Calculated properties

At the DFT (PBE) level, orthorhombic HfSi in No. 65 shows an average volume per atom of 17.7 Å^3/atom. Measurements on HfSi (Pnma) find a volume of 16.97 Å³/atom (diffraction).
According to DFT (PBEsol), tetragonal Pb₂SnNbO₆ in No. 123 (at a pressure of 12 GPa) has an average volume per atom of 12.7 Å^3/atom.
At the DFT (PBE) level, hexagonal MnFeAs in No. 189 (-3% equibiaxial strain in (101̄0)) shows an average volume per atom of 12.7 Å^3/atom. As measured, unstrained MnFeAs (P-62m) has a volume of 13.38 Å³/atom (diffraction).
At the DFT (r2SCAN) level, hexagonal InBGe in No. 194 shows an average volume per atom of 19.0 Å^3/atom.
According to DFT (PBE), tetrataenite (NiFe) (+1% equibiaxial strain in (001)) has an average volume per atom of 11.4 Å^3/atom. In experiments on unstrained NiFe (P4/mmm), the volume is 11.49 Å³/atom (diffraction).
According to MACE-MPA-0 (machine-learned potential), tetragonal BaMn₂Sb₂ in No. 139 (-1.2% strain applied along the [110] axis) (remark: not the ground state) has an average volume per atom of 26.1 Å^3/atom.
According to r2SCAN+D3(BJ), triclinic Be₄I₅Br₃ in No. 1 (-1.5% equibiaxial strain in (001)) has an average volume per atom of 31.4 Å^3/atom.
According to PET-OMat-S (machine-learned potential), FeAsS in P21/c (-1.5% biaxial strain in the (100) plane) has an average volume per atom of 14.1 Å^3/atom. In experiments on unstrained FeAsS (P21/c), the volume is 14.62 Å³/atom (diffraction).
According to PBE+U, tetragonal NaCoNiF₆ in No. 102 has an average volume per atom of 12.2 Å^3/atom.
At the DFT (PBEsol) level, tetragonal Mn₂OSe in No. 115 shows an average volume per atom of 15.7 Å^3/atom.
At the CHGNet 0.3.0 (machine-learned potential) level, Ga2AlAs3 in Imm2 (+0.8% biaxial strain in the (001) plane) shows an average volume per atom of 23.7 Å^3/atom.
At the SevenNet-l3i5 (machine-learned potential) level, rock-salt SrO shows an average volume per atom of 17.6 Å^3/atom. Experiment gives it a volume of 17.01 Å³/atom (diffraction).
According to MACE-MPA-0 (machine-learned potential), rhombohedral Pb₂BiTaO₆ in No. 148 (-2% strain applied along the [112̄0] axis) has an average volume per atom of 15.5 Å^3/atom.
According to r2SCAN+rVV10, tetragonal V₂OTeI₂ in No. 99 (at a pressure of 4 GPa) has an average volume per atom of 21.0 Å^3/atom.
At the LAK level, orthorhombic WMo₂Al in No. 40 shows an average volume per atom of 15.7 Å^3/atom.
According to DFT-LDA, In2TeP in Imma (at 2 GPa) has an average volume per atom of 24.3 Å^3/atom.
According to PET-MAD-S 1.6 (machine-learned potential), ferroelectric LiTaO₃ in No. 161 (+0.5% equibiaxial strain in (0001)) has an average volume per atom of 10.5 Å^3/atom. In the lab, unstrained LiTaO3 (R3c) shows a volume of 10.57 Å³/atom (293 K, diffraction).
According to rigid-ion Morse (force field), monoclinic SnTi₂O₆ in No. 5 (remark: doubtful: this method may have relaxed the cell to another structure than the given one) has an average volume per atom of 20.7 Å^3/atom.
At the PET-MAD-S 1.6+D3(BJ) (machine-learned potential) level, trigonal Ca₂NF in No. 164 shows an average volume per atom of 15.3 Å^3/atom.
At the PET-MAD-S 1.6 (machine-learned potential) level, C15 CaAl₂ in No. 227 (at a pressure of 1 GPa) shows an average volume per atom of 20.9 Å^3/atom. In the lab, CaAl2 (Fd-3m) at ambient pressure shows a volume of 21.49 Å³/atom (diffraction).
At the PET-OMat-S (machine-learned potential) level, cubic Ti₂Ga₆C in No. 225 shows an average volume per atom of 15.6 Å^3/atom.
At the DFT-LDA level, fluorite-type CoSi₂ (at a pressure of 5 GPa) shows an average volume per atom of 11.9 Å^3/atom. In the lab, CoSi2 (Fm-3m) at ambient pressure shows a volume of 12.87 Å³/atom (diffraction).
At the DFT (PBEsol) level, orthorhombic HgZn₃S₂Se₂ in No. 38 (+2% equibiaxial strain in (010)) shows an average volume per atom of 22.7 Å^3/atom.
At the DFT (PBE) level, Mg5ZnO6 in C2/m shows an average volume per atom of 9.7 Å^3/atom.